First-principles data

formula, symmetry, case, method, remark, result, experiment
stannite Cu2ZnSiTe4, I-42m, interstitial S, "the study of a defect (r2SCAN+rVV10, against HSE06's band edges)", -, "ΔH_f of the defect at E_F = E_VBM + E_g/2 in its most favorable growth limit 2.15 eV; formation energy of the interstitial with the Fermi level at midgap, referenced to the pure element 1.03 eV", -
orthorhombic lithium gallium selenide, -, "point defect v_Ga^{0}, Ga-rich regime", r2SCAN+rVV10, -, ΔE_f 4.6 eV, -
rhombohedral Li7Mg6, R-3m, -, DFT (r2SCAN), -, net spin moment 0.0 Bohr magnetons per atom, -
orthorhombic YIrGe, Pnma, -, DFT (r2SCAN), -, shear modulus 72 GPa; modulus of elasticity 185 GPa, -
CaPtSi3, I4mm, -, DFT (r2SCAN), -, ΔH_f -0.7 eV per atom, -
monoclinic Ag2HgGeSe3S, Cm, -, "the study of doping limits (r2SCAN+rVV10, against HSE06's band edges)", -, n-type doping limit below the CBM 0.01 eV; VBM-referenced Fermi energy at the hole-doping limit 0.26 eV, -
cubic La3Cu3Bi4, I-43d, -, r2SCAN+rVV10, -, V/N 25 Å3/atom, -
hexagonal PrCrGe3, P63/mmc, -, DFT (r2SCAN), 4f moments left out, largest atom-resolved magnetic moment 2.74 μB; saturation magnetization 0.00 T; magnitude of the spin polarisation of the Fermi-level density of states 0.00 %; energy of the lowest non-ferromagnetic order relative to the ferromagnetic state -59 meV per magnetic atom, -
MgVO3, Cmcm, (111) surface, r2SCAN+U, -, adsorption energy E_ads of H2O on a surface metal or metalloid cation -0.84 eV; adsorption energy E_ads of NH3 on a surface metal or metalloid cation -0.95 eV; H2O adsorption energy minus NH3 adsorption energy on a metal/metalloid cation 0.11 eV, -
tetragonal LaIr2B2C, I4/mmm, -, DFT (r2SCAN), -, V/N 13 Å3/atom, -
orthorhombic NbCu3, Pmmn, -, DFT (r2SCAN), -, density ρ 8.98 g cm⁻³; signed distance to the hull of all other phases (positive above) 94 meV/atom; atomisation energy per atom 4.45 eV per atom; density of states at the Fermi level 0.29 per eV per atom, -
rhombohedral Ba24Bi15O60(AsO4), R3m, -, hybrid DFT (HSE06), -, computed band-gap energy 3.0 eV, -
monoclinic Na2GeSe3, P21/c, -, hybrid DFT (HSE06), -, net spin moment 0.0 Bohr magnetons per atom, -
SrBi2O6, P-31m, -, hybrid DFT (HSE06), -, V/N 16 Å3/atom, volume = 15.77 Å³/atom (diffraction)
rhombohedral Sm4Mg3Al, R-3m, -, DFT (r2SCAN), -, V/N 27 Å3/atom, -
tetragonal Pd2Si (palladium silicide), I4/mmm, (100) surface plane, DFT (r2SCAN), -, surface formation energy 1.3 J m⁻², -
monoclinic Bi3InTa12O36, Cm, -, r2SCANh, -, net spin moment 0.0 Bohr magnetons per atom, -
GeSi15, P1, -, hybrid DFT (HSE06), -, V/N 20 Å3/atom, -
orthorhombic Pd3P, Pnma, -, DFT (r2SCAN), -, net spin moment 0.0 Bohr magnetons per atom, -
melilite-type Sr2MnSi2O7, -, -, hybrid DFT (HSE06), -, net spin moment 0.0 Bohr magnetons per atom, -
rhombohedral MgZrN2, R-3m, "ion: Cu, by: interstitial, directions: 1", "a search for hops corrected in HSE06 (with a learned potential, which alone relaxed some or all structures)", -, HSE06-calculated migration energy E_m of Cu_i along the easiest route 0.223 eV, -
monoclinic Ti2V3C4, C2/m, point defect Al_i, DFT (r2SCAN), -, change in the cell's net magnetic moment due to a single aluminum interstitial 0.00 μB, -
trigonal SnTe5, P-3m1, -, r2SCAN+rVV10, -, V/N 32 Å3/atom, -
Ge3As2Te6, R-3m, (0001) surface, r2SCAN+rVV10, -, semilocal EA 4.29 eV; depth of the valence band maximum below the vacuum level in semilocal DFT 4.37 eV, -